## B2 ZrRu
MACE-MPA-0 (a learned potential that was trained on PBE), at its own relaxed structure and not DFT's results
formation energy: -0.64 eV atom⁻¹
measured: formation enthalpy -137 kJ/mol (calorimetry)

## BaLa2ZnO5 (I4/mcm)
DFT-HSE06 results
remark: of the electrons alone, at long wavelengths
index of refraction: 2.04
optical birefringence: 0.0209

## LiI (Fm-3m)
r2SCAN0 results
mean atomic volume: 27.1 Å3/atom
measured: volume 27.00 Å³/atom (diffraction)

## ZrCl4 (P2/c)
PBE0 results
computed energy gap: 5.87 eV

## L21 Ni2MnIn
vdW-DF3-opt2 results
magnetic moment per atom: 1.03 μB per atom
measured: saturation moment per atom 1.143 μB (low-temperature magnetization)

## GdAgGe (P-62m)
DFT (LDA) results
formation energy: -0.71 eV atom⁻¹

## 1T-PtS2
DFT-HSE06 results
remark: it relaxed far from the starting structure
mean atomic volume: 23.2 Å3/atom
measured: volume 18.26 Å³/atom (diffraction)

## FeV2O4 (Fd-3m)
r2SCAN+D3 results
remark: D3 may have made this false
mean atomic volume: 10.4 Å3/atom
measured: volume 10.79 Å³/atom (diffraction)

## mohite (Cu2SnS3)
B3LYP results
computed energy gap: 0.91 eV

## frohbergite (FeTe2), r2SCAN-optimized structure
DD-RSH-CAM with spin-orbit coupling results
computed energy gap: 0.84 eV
measured: band gap 0.92 eV (marcasite, polycrystal, thermal gap, from data above 600 K)

## Fe3Al2Si4 (Cmcm)
rVV10 results
site-resolved spin magnetic moment of Fe: 0.00 μ_B

## CsCl-type LaAg
DFT-PBE results
a: 3.831 Å
measured: a = 3.78 Å (CsCl type, 298 K)

## 1T-TiSe2 (P-3m1)
r2SCAN+rVV10 results
formation energy: -1.30 eV atom⁻¹

## zinc-blende CuCl
MS2 results
formation energy: -0.28 eV atom⁻¹
measured: formation enthalpy -137.2 kJ/mol (nantokite, 298 K)

## SbF3 (Ama2)
OFR2 results
formation energy: -2.24 eV atom⁻¹
measured: formation enthalpy -909 kJ/mol (298 K)

## KLuW2O8 (C2/c)
r2SCAN0 results
formation energy: -2.71 eV atom⁻¹